Q: What does HSE06@PBE give for the (112̄0) face of trigonal BeMgO₂ [P3m1] (9.1-Å-thick slab)?
A: The calculated Eg (direct) is 5.103 eV.

Task: estimate the LDA result for trigonal ZrOS (zirconium oxysulfide) [P3m1].
Answer: calculated Eg (direct) 2.020 eV

Task: estimate the HSE06@PBE result for the (0 1 0) face of monoclinic ordered In₀.₂₅Ga₀.₂₅Al₀.₅N [Cm] (4.8-Å-thick slab).
Answer: calculated Eg (direct) 2.184 eV

Q: What does HSE06@PBE give for the (1 0 0) face of orthorhombic ordered In₀.₅Al₀.₅N [Pmn2₁] (9.9-Å-thick slab)?
A: The calculated Eg (direct) is 2.461 eV.
Experimentally, In0.5Al0.5N (alloy, wurtzite, P63mc) has an optical gap of 2.56 eV (film, sputtered on sapphire, degenerate n-type 10^20-10^21 cm-3, Burstein-Moss shifted).

Q: What does HSE06@PBE give for monoclinic SrSiN₂ [P2₁/c]?
A: The calculated Eg (direct) is 4.405 eV.
Measurements on it find an optical gap of 4.2 eV (roughly, at an unstated temperature).

Task: estimate the HSE06@PBE result for the (110) surface of fluorite CdF2 [Fm-3m] (7.7 Å film).
Answer: calculated Eg (direct) 5.052 eV
As measured, bulk CdF2 (Fm-3m) has a smallest direct gap of 8.7 eV.

Q: What does LDA give for monoclinic ordered Mg₀.₅Zn₀.₅I₂ [P2/m]?
A: The calculated Eg (direct) is 2.230 eV.

Q: What does PBE0@PBE give for the (0001) face of rhombohedral InGaO₃ [R3̄] (19.1-Å-thick slab)?
A: The calculated Eg (direct) is 3.734 eV.
In experiments on bulk InGaO3 (β-Ga2O3 type, C2/m), the band gap is 3.3 eV (approximate).